Computed values

Within PBEsol, Sr3TaTi2O9 in P-3m1 is found to have an electronic density of states near the Fermi level (within about 0.4 eV) of 0.191 states/eV per atom. Cl_O (4-fold site) in Ru₂CaBaO₈ in P1̄ (1 of 24 replaced) was studied in r2SCAN+D3(BJ) (remark: doubtful: it includes the strain energy of another functional's geometry), where its energy of substitution equals 0.7 eV. A (001) slab of powellite (MoCaO₄) (11.3 Å thick) was studied in LAK, where its E_vac − E_CBM equals 4.0 eV. A (110)-cut slab of SnCsS₃ (with a thickness of about 7 Å) was studied in LDA, where its ionization energy equals 5.3 eV. CrKS₂ in R3m was studied in HSE12s, where its calculated largest Eg near the Fermi energy equals 2.578 eV, its calculated energy of the lowest unoccupied state relative to the highest occupied state equals 2.578 eV and its largest local spin magnetic moment μ_spin equals 3.082 μB. In the lab, CrKS2 (R-3m) shows an ordered moment of 3.04 μB (for Cr, by neutron scattering). Co₂LaSiP in I4mm was studied in PBEsol+DMFT, where its largest screened d-shell local moment in the paramagnetic phase equals 0.370 μB and its largest equal-time local magnetic moment of any d shell equals 1.407 μB. Within BLYP, Pt₂Rh₂Ti₃(001) in C2/m (12.6 Å thick) is found to have a work function of 4.1 eV. SrTcO3 in C2/m was studied in r2SCAN+D3(BJ)-ATM, where its effective mass of electrons equals 1.67 m_e. Within PBEsol, Nb8Mn in I4/mmm (remark: without LO-TO splitting) is found to have an ω_max(Γ) of 229 1/cm. Neutral V_N in NbZrNO₃ in P2₁ (24-site supercell, all Δμ = 0 relative to the elemental phases) was studied in r2SCAN+D3(BJ) (remark: doubtful: it includes the strain energy of another functional's geometry), where its ΔEf equals 3.3 eV. Neutral V_Pd (site 4 of 5) in InPd₁₄Sb in P4/mmm (cell size N_atoms = 32) was studied in r2SCAN+rVV10, where its electronic density of states near the Fermi level (within about 0.4 eV) equals 1.075 states/eV per atom. The (10-10) surface of YAuIn in P-62m (6.6 Å film) was studied in r2SCAN (remark: doubtful), where its electronic density of states near the Fermi level (within about 0.2 eV) equals 1.102 states/eV per atom. The (10-10) surface of Sc2Zn2O5 in P-3m1 (8.3 Å film) was studied in HSE06, where its calculated electronic band gap equals 3.3 eV. Ag₃SF₂(010) in Immm (4.9 Å thick) was studied in optB88-vdW (remark: doubtful), where its work function equals 5.6 eV. Within HSE06, a neutral Pd vacancy (next to 12 Pd) in FePd7 in Fm-3m (32-atom cell) is found to have an electronic density of states near the Fermi level (within about 0.4 eV) of 0.530 states/eV per atom, a spin polarization P close to the Fermi level of -66.62 %, a net μ_spin per cell of 24.3 μB and a largest local spin magnetic moment μ_spin of 3.846 μB. Within r2SCAN, Li_W (12-fold site) in A15 W (1 of 32 replaced) is found to have an electronic density of states near the Fermi level (within about 0.4 eV) of 0.422 states/eV per atom. Within r2SCAN+rVV10, Re substituting for Pb in beta-PbO in Pbcm (1 in 16) is found to have an energy of substitution of 2.9 eV. Within TM, neutral V_Cu (7-fold site) in CuMgAs in P3m1 (cell size N_atoms = 54) (remark: doubtful: the average over energy may be far from the value at the Fermi level itself, and can even change the other way) is found to have an electronic density of states near the Fermi level (within about 0.4 eV) of 0.096 states/eV per atom. Within PET-OMat-S (machine-learned potential), GaAuTe₃ in P1̄ is found to have a ΔEf of -0.2 eV atom⁻¹. Within optPBE-vdW, AgScGe(112̄0) in P6̄m2 (4.3 Å thick) is found to have a work function of 4.4 eV. Within r2SCAN, SnPtSc₂(110) in P4/mmm (6.9 Å thick) is found to have a surface energy per unit area of 0.9 J m⁻². B_C (site 1 of 2) in Nb₂TaCN₂ in P3m1 (1 of 8 replaced) was studied in SOGGA (remark: doubtful: it includes the strain energy of another functional's geometry), where its energy of substitution equals 0.7 eV. MoW2Pt6Cu3 in Cmmm was studied in EAM (force field), where its V/N equals 15 A^3/atom. Within MEAM (force field), CoFe₇Mn₂ in P1 is found to have a B0 of 170 GPa.